DFT results

With PBE, we obtain for a neutral Se antisite on the Te site (SeTe) (site 3 of 3) in Sb4Se3Te3 [P1] (simulation box of 30 atoms) a mean outward shift of the defect site's first shell of neighbours of -0.038 Å and a largest shift of a host atom of 0.092 Å.
With PW91, we obtain for a free-standing 2D crystal of Pt3S2Se4 an ionization potential of 5.94 eV.
Calculations on alpha-tin selenide with LDA (remark: doubtful: it includes the strain energy of another functional's geometry) yield a formation energy of -0.38 eV per atom. Experiment gives it a formation enthalpy of -89.96 kJ/mol.
With optB86b-vdW, we obtain for a CeGeNi2Si(100) slab [I4mm] (t_film = 4.1 Å) (remark: doubtful: the average over energy may be far from the value at the Fermi level itself, and can even change the other way) a density of states within about 0.2 eV of the Fermi level of 1.776 states/eV per atom.
Calculations on Ge2Pt6Si [P-6] with LDA (remark: doubtful: it includes the strain energy of another functional's geometry) yield a formation energy of -0.46 eV per atom.
Calculations on a CoGeRuSi(110) slab [P4mm] (t_film = 4.4 Å) with PBEsol yield a calculated band gap of 0.00 eV.
Calculations on Ge substituting for Ga (GeGa) in a sheet of GaInS2 (doped with 25% germanium) with SCAN (remark: doubtful) yield a work function of 4.98 eV.
With HSE06@PBE, we obtain for 3C-aluminum nitride a calculated smallest direct gap of 5.311 eV. As measured, AlN (F-43m) has a smallest direct gap of 5.93 eV (film, spectroscopic ellipsometry).
Calculations on a Si2TaTi(100) slab [Immm] (t_film = 3.6 Å) with PBE yield a work function of 3.66 eV.
With rSCAN, we obtain for BaH3NO6Sr [P-6] a volume of 12.2 Å³ per atom.
Calculations on AlGaNP [Cm] with PBEsol yield a lattice constant a of 12.81 Å, a lattice constant b of 3.485 Å, a lattice constant c of 6.041 Å, a density of 3.930 g/cm³, a mean distance to the nearest neighbour of 2.054 Å and a β of the conventional cell of 117.4 °.
With PBE+rVV10L, we obtain for a free-standing 2D crystal of SeTeW [P-3m1] (number of layers: 4) an ionization potential of 3.62 eV.
Calculations on the (100) surface of GeSc2Se2Te2 [Imm2] (8.6 Å film) with rVV10 (remark: doubtful: it includes the strain energy of another functional's geometry) yield a surface energy of 0.39 J/m².
Calculations on AlGa2N3 [Imm2] with PBE yield a calculated smallest direct gap of 2.580 eV. Experimentally, AlGa2N3 (alloy, P63mc) has a band gap of 4.09 eV (film, photoluminescence peak).
With PBEsol, we obtain for a neutral missing Sb atom (VSb) in In2PSb [R3m] (28-atom supercell, elemental reference states) a formation energy of 1.39 eV.
Calculations on a tetragonal strontium magnesium tungstate(100) slab (t_film = 8.4 Å) with PBE yield an electron affinity of 3.39 eV.